Simulation summary

RbLi2InBr6 [R-3] by r²SCAN+SOC -> r²SCAN bandgap including SOC 3.40 eV
monoclinic Lu2O3 [C2/m] by r²SCAN+SOC -> r²SCAN bandgap including SOC 4.37 eV; vs measured: Lu2O3 (Ia-3): band gap = 5.5 eV (optical edge)
GeOSe [I212121] by r²SCAN+SOC -> r²SCAN bandgap including SOC 1.86 eV
Li2NH [Pnma] by r²SCAN+SOC -> r²SCAN bandgap including SOC 3.00 eV
NaLiS [Pnma] by r²SCAN+SOC -> r²SCAN bandgap including SOC 4.02 eV
C18H20O8P2Pb [C2] by r²SCAN+SOC -> r²SCAN bandgap including SOC 4.36 eV
orthorhombic indium(III) molybdate by r²SCAN+SOC -> r²SCAN bandgap including SOC 4.44 eV
K3TaS4 [Pnma] by r²SCAN+SOC -> r²SCAN bandgap including SOC 3.08 eV
RbAsIF3 [P-1] by r²SCAN+SOC -> r²SCAN bandgap including SOC 3.69 eV
MgSn3Cl8 [C222] by r²SCAN+SOC -> r²SCAN bandgap including SOC 1.87 eV
K4La3BiS8 [R-3m] by r²SCAN+SOC -> r²SCAN bandgap including SOC 2.55 eV
CuScCl4 [C2/c] by r²SCAN+SOC -> r²SCAN bandgap including SOC 1.82 eV
AuS2Br2 [P-1] by r²SCAN+SOC -> r²SCAN bandgap including SOC 0.77 eV
Sr3ScBi3 [C2/m] by r²SCAN+SOC -> r²SCAN bandgap including SOC 0.68 eV
SrP2 [P21/c] by r²SCAN+SOC -> r²SCAN bandgap including SOC 1.04 eV; vs measured: band gap = 1.3 eV (UV-vis spectroscopy)
Ca3Se2S [P-3m1] by r²SCAN+SOC -> r²SCAN bandgap including SOC 2.37 eV
ordered Rb0.5K1.5CuAs [Pm] by r²SCAN+SOC -> r²SCAN bandgap including SOC 1.32 eV
Ga2HfCl4F2 [C2/m] by r²SCAN+SOC -> r²SCAN bandgap including SOC 3.57 eV
C6H4IN3 [P21/c] by r²SCAN+SOC -> r²SCAN bandgap including SOC 2.99 eV
Ba2PH [P21/c] by r²SCAN+SOC -> r²SCAN bandgap including SOC 1.45 eV
Sr7H12At2 [P-6] by r²SCAN+SOC -> r²SCAN bandgap including SOC 3.33 eV
C7H5NO4 [P-1] by r²SCAN+SOC -> r²SCAN bandgap including SOC 2.99 eV
Bi4Po2O9Br2 [P4mm] by r²SCAN+SOC -> r²SCAN bandgap including SOC 1.97 eV
C8H20N2O2S [C2/c] by r²SCAN+SOC -> r²SCAN bandgap including SOC 5.92 eV